r²SCAN+rVV10 predicts that orthorhombic CuHg2Be2GaTe6 (space group P2221, orthorhombic) has an average volume per atom of 27.4 Å³/atom.
r²SCAN gives trigonal BaTiTeO6 (space group P-31c, trigonal) an average volume per atom of 15.1 Å³/atom.
HSE06+D3 gives TlCd3O(OH)4F3 (space group P21) an average volume per atom of 11.2 Å³/atom.
r²SCAN gives trigonal ZnTa2O6 (zinc tantalate) (space group P-3, trigonal) an average volume per atom of 11.6 Å³/atom. As measured, ZnTa2O6 (Pbcn) has a volume of 11.32 Å³/atom (diffraction).
r²SCAN+rVV10 predicts that monoclinic TbRhO3 (space group P21/m, monoclinic) has an average volume per atom of 11.2 Å³/atom. In experiments on TbRhO3 (Pnma), the volume is 11.51 Å³/atom (294 K, diffraction).
r²SCAN+rVV10 predicts that monoclinic CaTa2F12 (space group P21, monoclinic) has an average volume per atom of 14.2 Å³/atom.
r²SCAN gives cubic FeNiGa (space group F-43m, cubic) an average volume per atom of 14.0 Å³/atom.
r²SCAN predicts that trigonal Hf4Zr2Sn3N4 (space group P3m1, trigonal) has an average volume per atom of 16.0 Å³/atom.